Computed values

A sheet of WSeTe (two layers, parallel, Te over Se) was studied in r²SCAN+rVV10, where its calculated smallest direct gap equals 0.972 eV.
LiScS2 (space group P-6m2) was studied in LDA (remark: doubtful), where its conduction-band effective mass equals 1.00 m0.
Within PBE, SnSiO$_{4}$ (space group I-4, #82) is found to have a mean atomic volume of 18.5 Å3/atom.
tantalum carbide (space group P6$_{3}$mc, #186) was studied in WC, where its DOS near E$_{F}$ (about ±0.4 eV) equals 0.351 states/eV per atom.
ZnMgSi$_{2}$N$_{4}$ (space group P3m1, #156) (2/2 SL) was studied in PBEsol, where its density equals 3.932 g/cm3, its mean nearest-neighbour (NN) spacing equals 1.782 Å, its a equals 3.065 Å, its c-axis lattice parameter equals 20.96 Å, its average bond length from Zn to its 4 closest atoms equals 1.978 Å and its average bond length from Mg to its 4 closest atoms equals 1.999 Å.
Within r²SCAN+rVV10, a two-dimensional (2D) nanosheet of BiSbSeTe$_{2}$ (remark: doubtful) is found to have an electron affinity (EA) of 4.29 eV.
Within PET-OMAD-S (machine-learned potential), Al$_{2}$SbAs (space group P-4m2, #115) (1/1 SL) is found to have a mean atomic volume of 25.9 Å3/atom.
A two-dimensional (2D) nanosheet of Al$_{2}$TeSe (2L, parallel, top-layer Se over bottom-layer Te) was studied in PET-OMat-S+D3(BJ) (machine-learned potential), where its adhesion energy between the two layers equals 0.180 J m-2.
Within PW91, silver subfluoride (Ag2F) (space group P-3m1) is found to have a calculated electronic band gap of 0.00 eV. When Ag2F (P-3m1) is measured, the band gap is 0 eV (a metal, no gap).
Within PBE+D3(BJ), a two-dimensional (2D) nanosheet of gallium selenide (2L, parallel, top-layer Se over bottom-layer Ga) is found to have an adhesion energy between the two layers of 0.294 J m-2.
Within MACE-MPA-0 (machine-learned potential), the lanthanum yttrium scandium oxide LaYSc$_{2}$O$_{6}$ (space group P-3m1, #164) (1/1 SL) is found to have a mean atomic volume of 14.5 Å3/atom.
Within PBE, cubic cesium tin bromide is found to have a conduction-band effective mass of 0.13 m0.
A two-dimensional (2D) nanosheet of molybdenum ditelluride (2L, θ = 180°, Te-over-hollow registry) was studied in HSE06@PBE, where its ionization energy equals 4.96 eV.
Hf$_{2}$SiGeO$_{8}$ (space group I-4, #82) was studied in PBEsol, where its density equals 8.184 g/cm3, its mean nearest-neighbour (NN) spacing equals 1.786 Å, its a equals 4.779 Å, its c-axis lattice parameter equals 10.41 Å and its average bond length from Hf to its 8 closest atoms equals 2.178 Å.
Within PET-OMAD-S (machine-learned potential), the cesium rubidium copper sulfide CsRbCu$_{2}$S$_{4}$ (space group Amm2, #38) (1/1 SL) is found to have a max. Γ phonon freq. (computed cell) of 392.4 1/cm.
Within HSE06@PBE, a two-dimensional (2D) nanosheet of tungsten disulfide (double layer, interlayer rotation 180°, S at the W top site) is found to have a calculated smallest direct gap of 2.417 eV.
A two-dimensional (2D) nanosheet of lead bismuth telluride PbBi$_{2}$Te$_{4}$ (double layer, interlayer rotation 180°, Te over a subsurface Te site) was studied in rev-vdW-DF2, where its adhesion energy between the two layers equals 0.291 J m-2.
the cadmium manganese nickel oxide Cd$_{2}$MnNiO$_{4}$ (space group P3m1, #156) (1/1 SL) was studied in MACE-MPA-0 (machine-learned potential) (remark: not the ground state), where its Hill shear modulus equals 17.24 GPa, its Hill Young's modulus E$_{H}$ equals 48.66 GPa, its elastic stiffness c11 equals 121.6 GPa, its elastic stiffness c12 equals 77.54 GPa, its elastic stiffness c13 equals 78.11 GPa and its elastic stiffness c33 equals 113.7 GPa.
Hg$_{2}$Cd$_{2}$K$_{3}$CsSb$_{4}$ (space group Pm, #6) (1/1 SL) was studied in SCAN (remark: doubtful: so small a gap may close between the k-points), where its calculated electronic band gap equals 0.02 eV.
ScInGa2O6 (space group P-6m2) (2 + 2 superlattice) was studied in MACE-MPA-0 (machine-learned potential), where its mean atomic volume equals 11.7 Å3/atom.
Within PBEsol, Zr$_{2}$Ta$_{2}$Si$_{3}$Ge (space group Pm, #6) is found to have a mean atomic volume of 16.8 Å3/atom.
Ga$_{2}$In$_{2}$PAs$_{3}$ (space group R3m, #160) was studied in PET-MAD-S 1.6 (machine-learned potential), where its mean atomic volume equals 25.0 Å3/atom.
Within PET-OMat-S (machine-learned potential), SnPbTeSe (space group P4/mmm, #123) is found to have an enthalpy of formation of -0.40 eV atom⁻¹.
Within PBE+D3(BJ), a sheet of PtSSe (two layers, parallel, Se over Se) (remark: doubtful) is found to have an ionization energy of 5.70 eV.
Within PBEsol, a two-dimensional (2D) nanosheet of HfSSe (2L, θ = 180°, S atop S) is found to have a calculated electronic band gap of 0.50 eV.
Within PBE+D3(BJ), a two-dimensional (2D) nanosheet of cadmium chloride (parallel-stacked bilayer with Cl directly above non-interfacial Cl) is found to have a calculated smallest direct gap of 3.763 eV.
Within PBEsol, WMoP2Sb2 (space group Cm) is found to have an enthalpy of formation of -0.14 eV atom⁻¹.
the vanadium chromium sulfide VCrS$_{4}$ (space group I-4, #82) (1/1 SL) was studied in PBE, where its mean atomic volume equals 25.3 Å3/atom.
the Fe-W compound FeW (space group Pm-3m, #221) (1/1 SL) was studied in EAM (force field), where its mean atomic volume equals 13.5 Å3/atom.
Within PBEsol, the cesium vanadium bromide CsVBr$_{3}$ (space group P6$_{3}$/mmc, #194) (remark: not the ground state) is found to have a highest spin magnetic moment among all atomic sites of 2.482 μB. Experiment gives it an ordered moment of 1.87 μB (for V, neutron diffraction).
Within PET-OMat-S (machine-learned potential), the tantalum molybdenum nitride TaMoN$_{2}$ (space group P-6m2, #187) is found to have a Hill shear modulus of 184.1 GPa, a Hill Young's modulus E$_{H}$ of 470.5 GPa, an elastic stiffness c11 of 601.5 GPa, an elastic stiffness c12 of 211.5 GPa, an elastic stiffness c13 of 222.0 GPa and an elastic stiffness c33 of 673.3 GPa.
Na2O (space group Fm-3m) was studied in PBEsol, where its a equals 5.532 Å, its density equals 2.432 g/cm3, its mean nearest-neighbour (NN) spacing equals 2.395 Å and its average bond length from Na to its 4 closest atoms equals 2.395 Å. In the lab, it shows a = 5.55 Å (295 K) and a density of 2.36 g/cm³.